With r²SCAN, we obtain for Y6LuScO2 (space group Fm-3m) a ρ_calc of 5.549 g/cm^3, an average nearest-neighbor distance of 2.652 Å, a lattice parameter a of 9.796 Å, an average distance from Sc to its 12 nearest neighbors of 3.463 Å and an average distance from Lu to its 12 nearest neighbors of 3.463 Å.

With r²SCAN, we obtain for TiVW2 (space group P4/mmm) a ρ_calc of 12.78 g/cm^3, an average nearest-neighbor distance of 2.677 Å, a lattice parameter a of 3.093 Å, a length of lattice vector c of 6.336 Å and a ⟨d⟩ from the Ti site to its 8 NNs of 2.751 Å.

Calculations on K2Sr2AsP (space group P-4m2) with r²SCAN yield a ρ_calc of 2.842 g/cm^3, an average nearest-neighbor distance of 3.229 Å, a lattice parameter a of 5.294 Å, a length of lattice vector c of 7.490 Å and a ⟨d⟩ from the Sr site to its 10 NNs of 3.543 Å.

Calculations on ScTiCu2 (space group Pmma) with GGA-PBEsol yield a ρ_calc of 5.993 g/cm^3, an average nearest-neighbor distance of 2.607 Å, a lattice parameter a of 6.334 Å, a b-axis lattice constant of 3.042 Å, a length of lattice vector c of 6.324 Å and a ⟨d⟩ from the Cu site to its 12 NNs of 2.781 Å.

Calculations on EuB2 (space group I4/mmm) with GGA-PBEsol (remark: not the ground state) yield a ρ_calc of 6.199 g/cm^3, an average nearest-neighbor distance of 1.886 Å, a lattice parameter a of 3.747 Å, a length of lattice vector c of 6.622 Å and an avg. 1NN shell distance (B site) of 1.564 Å.

With r²SCAN, we obtain for MnPd7 (space group Fm-3m) (remark: not the ground state) a ρ_calc of 11.12 g/cm^3, an average nearest-neighbor distance of 2.764 Å, a lattice parameter a of 7.817 Å and a ⟨d⟩ from the Pd site to its 12 NNs of 2.764 Å.

With r2SCAN+rVV10, we obtain for CrAsS4 (space group C2/m) a ρ_calc of 3.668 g/cm^3, an average nearest-neighbor distance of 2.371 Å, a lattice parameter a of 11.61 Å, a b-axis lattice constant of 3.386 Å, a length of lattice vector c of 5.963 Å and a β (conventional cell) of 99.77 deg.

Calculations on YMoB4 (space group P6/mmm) with r²SCAN yield a ρ_calc of 6.266 g/cm^3, an average nearest-neighbor distance of 2.051 Å, a lattice parameter a of 3.126 Å, a length of lattice vector c of 7.143 Å and a ⟨d⟩ from the Mo site to its 12 NNs of 2.417 Å.

Calculations on CaIn4Bi2 (space group C2/m) with GGA-PBEsol yield a ρ_calc of 7.970 g/cm^3, an average nearest-neighbor distance of 3.227 Å, a lattice parameter a of 11.11 Å, a b-axis lattice constant of 4.461 Å, a length of lattice vector c of 7.906 Å and a β (conventional cell) of 102.7 deg.

With r²SCAN, we obtain for InGa3AlN5 (space group Imm2) a ρ_calc of 5.858 g/cm^3, an average nearest-neighbor distance of 1.957 Å, a lattice parameter a of 3.226 Å, a b-axis lattice constant of 3.226 Å, a length of lattice vector c of 22.94 Å and a ⟨d⟩ from the N site to its 4 NNs of 1.982 Å.

Calculations on Mg5Ga (space group R32) with r²SCAN yield a ρ_calc of 2.506 g/cm^3, an average nearest-neighbor distance of 3.085 Å, a lattice parameter a of 5.393 Å, a length of lattice vector c of 15.09 Å and a ⟨d⟩ from the Ga site to its 12 NNs of 3.098 Å.

Calculations on K2GeSeTe (space group P21/m) with r²SCAN yield a ρ_calc of 3.256 g/cm^3, an average nearest-neighbor distance of 2.836 Å, a lattice parameter a of 8.871 Å, a b-axis lattice constant of 4.326 Å, a length of lattice vector c of 9.711 Å and a β (conventional cell) of 102.0 deg.

Calculations on BiSbS2O6F2 (space group Pm) with GGA-PBEsol yield a ρ_calc of 4.252 g/cm^3, an average nearest-neighbor distance of 1.724 Å, a lattice parameter a of 4.596 Å, a b-axis lattice constant of 6.944 Å, a length of lattice vector c of 6.472 Å and an average distance from Bi to its 7 nearest neighbors of 2.384 Å.

Calculations on ScOF (space group F-43m) with r²SCAN yield a ρ_calc of 4.103 g/cm^3, an average nearest-neighbor distance of 2.190 Å, a lattice parameter a of 5.058 Å and a ⟨d⟩ from the Sc site to its 8 NNs of 2.190 Å.

Calculations on BaCdO2 (space group P3121) with r²SCAN yield a ρ_calc of 5.967 g/cm^3, an average nearest-neighbor distance of 2.254 Å, a lattice parameter a of 6.150 Å, a length of lattice vector c of 7.181 Å and a ⟨d⟩ from the Ba site to its 4 NNs of 2.619 Å.

Calculations on Ca2Zn2SeTe3 (space group Cm) with r²SCAN yield a ρ_calc of 4.668 g/cm^3, an average nearest-neighbor distance of 2.636 Å, a lattice parameter a of 15.65 Å, a b-axis lattice constant of 4.289 Å, a length of lattice vector c of 7.232 Å and a β (conventional cell) of 99.66 deg.

With r²SCAN, we obtain for Ti2Ta2C3 (space group C2/m) a ρ_calc of 9.727 g/cm^3, an average nearest-neighbor distance of 2.128 Å, a lattice parameter a of 10.37 Å, a b-axis lattice constant of 3.117 Å, a length of lattice vector c of 5.326 Å and a β (conventional cell) of 101.7 deg.

As measured, CdV2O4 (Fd-3m) has a density of 5500 kg/m³ and a = 8.696 Å. Calculations on CdV2O4 (space group Fd-3m) with r²SCAN (remark: not the ground state) yield a ρ_calc of 5.672 g/cm^3, an average nearest-neighbor distance of 2.044 Å, a lattice parameter a of 8.670 Å and a ⟨d⟩ from the Cd site to its 4 NNs of 2.136 Å.

With r²SCAN, we obtain for HfZr2S6 (space group C2/m) a ρ_calc of 4.441 g/cm^3, an average nearest-neighbor distance of 2.535 Å, a lattice parameter a of 18.81 Å, a b-axis lattice constant of 3.704 Å, a length of lattice vector c of 5.940 Å and a β (conventional cell) of 90.56 deg.

Experiment gives ZnSnO3 (R-3) a = 5.284, c = 14.091 Å (powder, X-ray diffraction). With HSE, we obtain for ilmenite-type ZnSnO3 (space group R-3) a ρ_calc of 6.749 g/cm^3, an average nearest-neighbor distance of 2.033 Å, a lattice parameter a of 5.293 Å, a length of lattice vector c of 14.12 Å and a ⟨d⟩ from the Zn site to its 6 NNs of 2.172 Å.

Calculations on Hf3SiO8 (space group P-43m) with r²SCAN yield a ρ_calc of 9.301 g/cm^3, an average nearest-neighbor distance of 1.892 Å, a lattice parameter a of 4.979 Å and a ⟨d⟩ from the Si site to its 4 NNs of 1.673 Å.

Calculations on Sc4ZnCd3Sn4 (space group Imm2) with GGA-PBEsol yield a ρ_calc of 6.917 g/cm^3, an average nearest-neighbor distance of 2.853 Å, a lattice parameter a of 4.721 Å, a b-axis lattice constant of 12.89 Å, a length of lattice vector c of 8.340 Å and an average distance from Zn to its 3 nearest neighbors of 2.694 Å.

With r2SCAN+rVV10, we obtain for ordered GeI1.25Br0.75 (space group Cm) a ρ_calc of 4.812 g/cm^3, an average nearest-neighbor distance of 2.832 Å, a lattice parameter a of 14.34 Å, a b-axis lattice constant of 8.301 Å, a length of lattice vector c of 6.757 Å and a β (conventional cell) of 91.44 deg.

Calculations on Sc2MnNiAu8 (space group I4/mmm) with r²SCAN yield a ρ_calc of 14.22 g/cm^3, an average nearest-neighbor distance of 2.793 Å, a lattice parameter a of 4.909 Å, a length of lattice vector c of 17.25 Å and a ⟨d⟩ from the Ni site to its 10 NNs of 2.807 Å.

Calculations on In4NAs2Bi (space group P3m1) with r²SCAN yield a ρ_calc of 6.376 g/cm^3, an average nearest-neighbor distance of 2.508 Å, a lattice parameter a of 4.180 Å, a length of lattice vector c of 14.32 Å and a ⟨d⟩ from the Bi site to its 4 NNs of 2.891 Å.

When MoB2 (phase not stated) is measured, the density is 8 g/cm³. With r²SCAN, we obtain for MoB2 (space group P63/mmc) a ρ_calc of 7.134 g/cm^3, an average nearest-neighbor distance of 1.935 Å, a lattice parameter a of 3.014 Å, a length of lattice vector c of 13.91 Å and a ⟨d⟩ from the Mo site to its 10 NNs of 2.337 Å.

Calculations on HfRu4VN6 (space group P3m1) with r²SCAN yield a ρ_calc of 9.827 g/cm^3, an average nearest-neighbor distance of 2.036 Å, a lattice parameter a of 3.149 Å, a length of lattice vector c of 14.13 Å and a ⟨d⟩ from the Ru site to its 6 NNs of 2.191 Å.

Measurements on SnO (P4/nmm) find a density of 6.45 g/cm³ (given as specific gravity). Calculations on SnO (space group P63mc) with r2SCAN+rVV10 yield a ρ_calc of 5.943 g/cm^3, an average nearest-neighbor distance of 2.157 Å, a lattice parameter a of 3.785 Å, a length of lattice vector c of 12.14 Å and a ⟨d⟩ from the Sn site to its 4 NNs of 2.252 Å.

With r²SCAN, we obtain for Al3BP3Sb (space group Pmm2) a ρ_calc of 3.167 g/cm^3, an average nearest-neighbor distance of 2.319 Å, a lattice parameter a of 3.786 Å, a b-axis lattice constant of 3.817 Å, a length of lattice vector c of 22.23 Å and a ⟨d⟩ from the Sb site to its 4 NNs of 2.508 Å.

With r²SCAN, we obtain for HgMg2SSe2 (space group P3m1) a ρ_calc of 4.657 g/cm^3, an average nearest-neighbor distance of 2.536 Å, a lattice parameter a of 4.199 Å, a length of lattice vector c of 10.25 Å and a ⟨d⟩ from the Mg site to its 4 NNs of 2.535 Å.

Calculations on Ca2AlSi (space group Amm2) with r²SCAN yield a ρ_calc of 2.158 g/cm^3, an average nearest-neighbor distance of 2.853 Å, a lattice parameter a of 4.130 Å, a b-axis lattice constant of 4.501 Å, a length of lattice vector c of 11.20 Å and a ⟨d⟩ from the Al site to its 2 NNs of 2.536 Å.

Calculations on LiBC (space group P-6m2) with GGA-PBEsol yield a ρ_calc of 2.170 g/cm^3, an average nearest-neighbor distance of 1.841 Å, a lattice parameter a of 2.737 Å, a length of lattice vector c of 3.511 Å and a ⟨d⟩ from the Li site to its 18 NNs of 2.487 Å.